Computed values

| crystal | space group | system | measured | theory | average electron effective mass [m₀] |
|---|---|---|---|---|---|
| rhombohedral CdBi₂S₄ | R3̄m, #166 | - | - | HLE16 | 0.32 |
| triclinic SrSbS₄ | P1̄, #2 | (001) in-plane biaxial strain of -1.5% | - | PBEsol | 0.48 |
| tetragonal Na₂CdSiS₄ | I4̄2m, #121 | - | - | PBEsol | 0.26 |
| hexagonal ZnTe | P6₄22, #181 | P = 8 GPa | ZnTe (F-43m) at ambient pressure: electron mass = 0.13 m_e | TASK | 0.24 |